Computed values

Crystal  Symmetry  System  Method  Remark  Result  experimental value
NbMo5N3  #156  -  HSE12s  -  density of states within about 0.2 eV of the Fermi energy 0.371 states/eV per atom  -
SrMgPt4Sn2  R-3m  +0.5% uniaxial strain along [0001]  DFT (r2SCAN)  -  mean lateral strain ε_lat -0.091 %  -
Hg2MgSTe2  I-4m2  -1% biaxial strain in the (110) plane  DFT (r2SCAN)  -  strain energy 0.789 meV atom⁻¹; average in-plane normal stress (+ tensile, − compressive) -0.384 GPa  -
SnS2  -  2D form  MS2  -  average electron effective mass 0.39 m_0  -
Cu2CdGeSe2Te2  Fmm2  -  hybrid DFT (HSE06)  -  calculated lowest direct bandgap 0.593 eV  -
Rb2SnSb2  #72  -  SevenNet-0+D3(BJ) (machine-learned potential)  -  V/N 41.8 Å3/atom  -
CoNi2  Cmcm  -  hybrid DFT (HSE06)  -  net magnetization 1.15 μB per atom  -
Ru2CoPt4Al  #123  -  DFT-PBEsol  not the ground state  V/N 13.9 Å3/atom  -
ordered Sn1.5Si2.5GeC3  #156  -  hybrid DFT (HSE06)  doubtful: it includes the strain energy of another functional's geometry  ΔH_f 0.39 eV atom⁻¹  -
C6H6N4O2  #2  +1% isotropic strain within the (100) plane  rVV10  -  strain energy 0.164 meV atom⁻¹; average in-plane normal stress (+ tensile, − compressive) 0.527 GPa  -
Pt8Li  #139  -  DFT (r2SCAN)  -  V/N 14.8 Å3/atom  -
Zr6ZnBi2  #189  -  DFT (r2SCAN)  -  cell length a 7.787 Å; lattice constant c 3.900 Å; crystal density 8.357 g/cc; average distance from each atom to its closest neighbor 2.899 Å  -
C14H10N4Se4  #2  under an applied pressure of 1 GPa  PBEsol+D3(BJ)  -  calculated band gap E_g 0.00 eV  -
Gd2NiAl4Si2  #139  -  MACE-MPA-0 (machine-learned potential)  without LO-TO splitting  highest Γ-point phonon frequency 352 cm-1  -
Sn3Se3S2Te  #8  -  r2SCAN+D3(BJ)  -  V/N 26.3 Å3/atom  -
ScSb3Se4Te2  -  2D form, +2% in-plane uniaxial strain perpendicular to the shortest lattice vector  hybrid DFT (HSE06)  -  calculated band gap E_g 1.34 eV  -
Ta2W2Ir  #139  -  hybrid DFT (HSE06)  -  calculated band gap E_g 0.00 eV  -
Pt5Sn2  P4/mmm  -1% uniaxial strain along [110]  hybrid DFT (HSE06)  -  calculated band gap E_g 0.00 eV  -
MnCoSi  #189  -  DFT-PBEsol  -  ΔH_f -0.46 eV atom⁻¹  -
Rb3KIn4Bi4H4  R3m  -  hybrid DFT (HSE06)  -  calculated lowest direct bandgap 0.435 eV  -
montroydite (HgO)  Pnma  -  HSE06+D3  -  cell length a 6.651 Å; length of lattice vector b 5.715 Å; lattice constant c 3.625 Å; crystal density 10.44 g/cc; average distance from each atom to its closest neighbor 2.029 Å  a = 6.613, b = 5.521, c = 3.522 Å (diffraction, on the paper's own axes), density = 11.23 g/cm³ (orthorhombic)
ordered Mg0.2Cd0.4Zn0.4O  #5  -  DFT (r2SCAN)  -  optical transition energy (median) 5.935 eV; energy difference ΔE with respect to the I-4m2 ordered configuration -1.842 meV atom⁻¹  -
In12C2P3N  #1  -1.2% isotropic strain within the (001) plane  MACE-MPA-0 (machine-learned potential)  -  V/N 21.4 Å3/atom  -
Bi2GaSbTe6  #6  Pm ordered phase, 50% dissimilar pairs  r2SCAN+rVV10  -  cell length a 7.432 Å; length of lattice vector b 4.237 Å; lattice constant c 10.65 Å; crystal density 6.948 g/cc; average distance from each atom to its closest neighbor 2.906 Å  -
AgRu  #166  -  hybrid DFT (HSE06)  -  density of states within about 0.2 eV of the Fermi energy 0.894 states/eV per atom; ⟨v_F⟩ 6.046 10⁵ m/s  -
Be2Zn3S3Te2  #160  -  DFT-PBEsol  -  ΔH_f -0.56 eV atom⁻¹  -
CSe2  Cmce  at 4 GPa  evGW0@r2SCAN  -  calculated lowest direct bandgap 2.696 eV  -
IrCu  #221  -  DFT-PBEsol  without LO-TO splitting  highest Γ-point phonon frequency 252 cm-1  -
InAl3PAs3  Pmm2  -2.4% uniaxial strain along [001]  GFN1-xTB (tight binding)  -  strain energy 1.379 meV atom⁻¹; applied uniaxial stress (σ > 0 for tension) -0.754 GPa  -
YbPd2Pt  #123  -0.8% isotropic strain within the (001) plane  hybrid DFT (HSE06)  -  V/N 17.2 Å3/atom  -
Ag5Al6  #71  -  DFT-PBEsol  -  reflectivity at 589 nm 75.53 %; 589 nm refractive index 1.970; absorption index k at 589 nm 4.836; 193 nm refractive index 0.883; absorption index k at 193 nm 1.462  -
C10H6Se2  P-1  at 0.5 GPa  DFT (LDA)  -  calculated band gap E_g 2.21 eV  -